Simulation summary

WIrO4 [P-421m]; PBE; E_form -1.30 eV/atom
TaNbTiN3 [P-6m2], +2% uniaxial strain along [11-20]; PET-OMat-S (machine-learned potential); mean atomic volume 10.5 A^3/atom
Pb2HfTiO6 [R3m]; HSE06; calculated direct band gap 4.299 eV
ordered Sn0.6Si0.4 [R3m]; GFN1-xTB (tight binding); mean atomic volume 28.8 A^3/atom
CaMgCl4 [C2/m], C2/m-ordered, unlike-pair fraction 67%; r2SCAN+rVV10; energy relative to the P-3m1 ordering -15.24 meV per atom
rock salt CrN [Fm-3m]; PET-OMat-S (machine-learned potential) (remark: not the ground state); bulk modulus 201 GPa [expt.: bulk modulus = 257 GPa (powder, 300 K, synchrotron X-ray diffraction in a large-volume press)]
NiO [Pmn21], on the lattice of SnO; rVV10; density of states within about 0.4 eV of the Fermi energy 1.196 states/eV per atom; spin polarisation near the Fermi level 7.08 %; largest local spin magnetic moment μ_spin 0.131 μ_B [expt.: unstrained NiO (rhombohedrally distorted rocksalt, antiferromagnetic, Fm-3m): ordered moment = 1.9 μB (for Ni, 7.7 K, neutron powder diffraction)]
Au3Ag4In5 [Cm]; r²SCAN; E_form -0.09 eV/atom
CaSrZr2O6 [Amm2]; HSE06@PBE; calculated electronic band gap 5.47 eV
Ga2AlN3 [P63mc]; LDA (remark: doubtful: it includes the strain energy of another functional's geometry); E_form -1.11 eV/atom
Y6GaAlN8 [C2/m]; RPBE (remark: doubtful: it includes the strain energy of another functional's geometry); E_form -1.36 eV/atom
RbLaS2 [R-3m], (10-10) plane strained biaxially by +2.4%; HSE06@PBE; calculated electronic band gap 3.49 eV [expt.: RbLaS2 (R-3m): band gap = 3.84 eV (doped, band edge in photoluminescence excitation)]